Task: estimate the HSE06 result for monoclinic Co-Pt-Ni compound CoPt2Ni3(010) (space group Cm) (7.9 Å film).
Answer: computed VBM–CBM gap 0.00 eV

Task: estimate the LDA result for the (101) face of tetragonal BeAg2I4 (beryllium silver iodide) (space group I-42m) (16.7 Å film).
Answer: CBM depth below vacuum 3.83 eV

Task: estimate the GAM result for monoclinic InGaAl4Sb6 (indium gallium aluminum antimonide) (space group Cm).
Answer: enthalpy of formation 0.22 eV/atom

Task: estimate the PET-MAD-S 1.6 (machine-learned potential) result for a neutral lead vacancy defect (next to 2 Se and 4 Te) in triclinic Pb6SSe2Te3 (space group P1) (24-atom cell, from the pure elements).
Answer: E_f 1.32 eV

Task: estimate the revPBE0 result for zinc substituting for iron (site 2 of 2) in triclinic HFeO2 (space group P1) (1 in 16).
Answer: maximum site-projected spin moment 4.202 Bohr magnetons

Q: What does HSE06 give for tetragonal AlHgCdAgTe4 (space group I-4)?
A: The θD from elastic constants is 171.4 K.

Task: estimate the PBEsol result for hexagonal cesium vanadium trichloride(10-10) (space group P63/mmc) (12.4 Å film) (remark: not the ground state; doubtful: differences from other cells or methods may come from unequal k-meshes, smearings or other settings).
Answer: magnetic moment 0.45 μB/atom

Task: estimate the r²SCAN result for CdO (space group P63/mmc).
Answer: cell volume per atom 15.3 Å³/atom
Measurements on CdO (Fm-3m) find a volume of 12.94 Å³/atom (diffraction).

Task: estimate the HSE06 result for monoclinic Cd2Na2Rb2TeSe3 (space group Pm) (remark: doubtful: it includes the strain energy of another functional's geometry).
Answer: ΔH_mix relative to RbNaCdTe2 (P2/m) and RbNaCdSe2 (P2/m) 3.995 meV/atom

Task: estimate the r²SCAN result for a (100) slab of Sc-Ag-Ga compound ScAgGa (about 9 Å thick ({11-20} on the underlying hexagonal axes), with Mg for the outermost Ag).
Answer: work function Φ 4.08 eV

Task: estimate the PBEsol result for tetragonal RbKCdO2 (rubidium potassium cadmium oxide) (space group I4mm) (remark: without LO-TO splitting).
Answer: highest Γ-point phonon frequency 634 cm^-1

Task: estimate the r²SCAN result for the (11-20) face of trigonal HgSnSe (mercury tin selenide) (space group P3m1) (4.1 Å film).
Answer: ionisation energy 5.01 eV

Q: What does HSE06 give for a neutral scandium vacancy defect in orthorhombic Sc-Ru-In compound Sc2Ru3In (space group Cmmm) (24-atom cell, from the pure elements) (remark: doubtful: it includes the strain energy of another functional's geometry)?
A: The E_f is 4.99 eV.

Task: estimate the optB88-vdW result for a neutral bromine vacancy defect in monoclinic Na2HOBr (space group P21/m) (30-atom cell) (remark: doubtful: the moment doesn't fit the electron count, so bands are partly filled on this k-mesh).
Answer: total magnetic moment per cell 0.889 Bohr magnetons and maximum site-projected spin moment 0.110 Bohr magnetons

Q: What does r²SCAN+SOC give for the neutral palladium self-interstitial in tetragonal CaLaPd5As2 (calcium lanthanum palladium arsenide) (space group P4/mmm) (36-atom cell)?
A: The D(E) averaged from about 0.4 eV below to about 0.4 eV above EF is 0.354 states/eV per atom.

Q: What does HSEsol give for the (110) surface of Pt5Cu (space group C2/m) (5.3 Å film) (remark: doubtful: it includes the strain energy of another functional's geometry)?
A: The specific surface energy is 2.26 J m⁻².

Task: estimate the PBEsol result for a (100) slab of Zr-Co-Pt compound ZrCoPt2 (about 8 Å thick ({110} on the underlying tetragonal axes)).
Answer: D(E) averaged from about 0.2 eV below to about 0.2 eV above EF 0.920 states/eV per atom, spin polarization around the Fermi energy -38.47 % and maximum site-projected spin moment 1.789 Bohr magnetons

Q: What does MS0 give for trigonal SnPb2SeTe2(11-20) (space group P3m1) (4.4 Å film)?
A: The CBM depth below vacuum is 3.52 eV.

Task: estimate the HISS+SOC result for trigonal AlInAsSb(11-20) (space group P3m1) (8.6 Å film).
Answer: computed VBM–CBM gap 1.77 eV

Q: What does HSE06 give for rhombohedral Mn-Fe-Ni compound MnFe3Ni(11-20) (space group R3m) (4.8 Å film)?
A: The D(E) averaged from about 0.2 eV below to about 0.2 eV above EF is 0.236 states/eV per atom, the spin polarization around the Fermi energy is -3.74 % and the maximum site-projected spin moment is 3.995 Bohr magnetons.

Task: estimate the DD-RSH-CAM result for SbAsN2O2 (space group P1).
Answer: computed VBM–CBM gap 4.24 eV

Task: estimate the r²SCAN result for Tl2HgSiSe4 (space group I-42m).
Answer: computed largest gap near EF 1.223 eV and computed HOMO-LUMO gap 1.223 eV

Q: What does PBEsol give for a neutral strontium vacancy defect in trigonal Sr-Ir-Pt compound Sr6IrPt (space group P-31c) (32-atom cell, from the pure elements)?
A: The E_f is 2.31 eV.

Q: What does HSE06 give for scheelite lithium lutetium fluoride?
A: The enthalpy of formation is -3.89 eV/atom.